* tetragonal Ca2Ru2O7 (I41/amd, no. 141): r2SCAN meta-GGA unit-cell edge length a 7.187 Å, cell length c 10.16 Å
* Sr2NiO3Cl (P4/nmm), (100) surface, 7.6 Å film: HISS maximum atom-resolved spin moment 1.180 μB
* tetragonal SrPbSe2 (P4/mmm, no. 123): PET-MAD-S 1.6 (machine-learned potential) average volume per atom 30.1 A^3/atom
* (010) monoclinic BaScAuS3 surface (P21/m, no. 11), slab thickness = 7.8 Å: HISS E_vac − E_CBM 2.93 eV
* trigonal ordered Zr0.5Ti0.5Mn2 (P-3m1, no. 164): r2SCAN meta-GGA mean density of states in a window of roughly ±0.4 eV centred on E_F 1.248 states/eV per atom
* orthorhombic Ta4Pd (Fmmm, no. 69): OFR2 mean density of states in a window of roughly ±0.2 eV centred on E_F 1.024 states/eV per atom
* trigonal NbMo3Fe8 (P3m1, no. 156), Ni dopant on a Fe site (site 4 of 4), on 1 of 24 sublattice sites: HSE06 hybrid DFT (remark: doubtful: it includes the strain energy of another functional's geometry) ΔE_sub -0.37 eV
* CaWO4 (I41/amd): HSE06 hybrid DFT theoretical largest energy gap near the Fermi level 6.119 eV, theoretical energy of the lowest unoccupied state relative to the highest occupied state 6.119 eV
* (10-11) rhombohedral Mg2Rh3Ge2 surface (R-3m, no. 166), slab thickness = 10.9 Å: DFT (PBEsol) surface energy γ 1.73 J m⁻²
* tetragonal Hf2Au3 (I4/mmm, no. 139): DFT (PBEsol) average volume per atom 18.4 A^3/atom
* monoclinic CoCu3Au4In4 (P2/m, no. 10): PET-OMat-S (machine-learned potential) bulk elastic modulus 86 GPa
* (100) orthorhombic ScAgSe2 surface (P212121, no. 19), slab thickness = 7.9 Å: DFT (PBEsol) E_vac − E_CBM 4.13 eV
* cubic ordered NbW0.5Mo0.5 (Fm-3m, no. 225): SevenNet-0 (machine-learned potential) polycrystalline longitudinal sound velocity 5.018 km/s, transverse elastic wave velocity in the polycrystal 1.812 km/s, Debye temperature from elastic constants 238.2 K
* rhombohedral La2ZnVO6 (R-3, no. 148): HSE06 hybrid DFT theoretical energy of the lowest unoccupied state relative to the highest occupied state 2.770 eV, maximum atom-resolved spin moment 0.840 μB
* ZrSn2S2Se4, P dopant on a Se site (site 4 of 4) in a sheet, on 1 of 12 sublattice sites: DFT-LDA (remark: doubtful) vacuum work function 6.30 eV
* orthorhombic Fe4CoIr7 (Cmmm, no. 65): PBEsol+DMFT (remark: not the ground state) largest screened d-shell local moment in the paramagnetic phase 1.768 μB, max. instantaneous d moment 2.400 μB, QP mass enhancement 2.648
* orthorhombic BaIn (Cmcm, no. 63): PET-OMat-S (machine-learned potential) formation enthalpy -0.43 eV atom⁻¹
* (11-20) trigonal BaSrPt surface (P3m1, no. 156), slab thickness = 11.0 Å: HSE06 hybrid DFT vacuum work function 2.43 eV
* HfTi2NbN4 (P4mm): HSEsol mean density of states in a window of roughly ±0.4 eV centred on E_F 0.322 states/eV per atom
* monoclinic Hf2Ta6Si3Ge (C2, no. 5): r2SCAN meta-GGA formation enthalpy -0.58 eV atom⁻¹
* vacancy-ordered double perovskite Rb2SnCl6 (Fm-3m): DFT (PBEsol) relative permittivity ε_r (electronic contribution, averaged over directions) 2.963, mean long-wavelength refractive index 1.721, birefringence (n_e − n_o) 0.000 [measured: refractive index = 1.665 (powder, at 589 nm, grain immersion in white light)]
* La4Ag3Au (P4/mmm): DFT (PBEsol) theoretical E_g 0.00 eV
* tetragonal AgAl5Se8 (P-42m, no. 111): AK13 relative permittivity ε_r (electronic contribution, averaged over directions) 4.886, mean long-wavelength refractive index 2.211, birefringence (n_e − n_o) -0.004
* Fe2Ge, (10-10) slab, ~11 Å thick, outermost Fe replaced by Pt: DFT (PBEsol) vacuum work function 5.01 eV
* orthorhombic Fr4AuCl3 (Cmmm, no. 65), neutral interstitial Au, simulation box of 32 atoms: AM05 net magnetic moment of the simulation cell (spin only) 1 μB, maximum atom-resolved spin moment 0.149 μB
* (001) monoclinic Nb2O2F3 surface (C2/c, no. 15), slab thickness = 8.1 Å: r2SCAN meta-GGA mean nearest-neighbour distance 1.958 Å, vertical distance between the film's topmost and bottommost nuclei 9.434 Å, minimum atomic pair distance r_min 1.850 Å
* cubic GdPd2In (Fm-3m, no. 225): PBEsol+SOC total magnetic moment per atom 1.78 Bohr magnetons per atom
* tetragonal CoNiCr4S8 (I-4m2, no. 119): DFT (PBEsol) (remark: doubtful) mean density of states in a window of roughly ±0.4 eV centred on E_F 0.570 states/eV per atom, spin polarization ratio near the Fermi energy 58.84 %, maximum atom-resolved spin moment 2.385 μB
* trigonal SnPtSe4 (P-3m1, no. 164), Al dopant on a Pt site, doped with 25% aluminum: r2SCAN+D3(BJ) unit-cell edge length a 3.772 Å, mean distance between the dopant and its 6 nearest neighbours 2.560 Å, relative change in mean atomic volume -0.347 %
* Nb2AlC MAX phase (P63/mmc, no. 194), Sn dopant on an Al site, doped with 12.5% tin: r2SCAN meta-GGA mean density of states in a window of roughly ±0.4 eV centred on E_F 0.351 states/eV per atom
* orthorhombic Cr2CuC (Pmmn, no. 59): PET-OMat-S (machine-learned potential) Debye temperature from elastic constants 412.4 K
* hexagonal GaSe (P-6m2, no. 187), Bi dopant on a Ga site (site 1 of 2), doped with 6.25% bismuth: HSE06+D3(BJ) theoretical largest energy gap near the Fermi level 1.263 eV, theoretical energy of the lowest unoccupied state relative to the highest occupied state 1.263 eV [measured: undoped GaSe (layered bulk, P-6m2): band gap = 2.1 eV (photoluminescence)]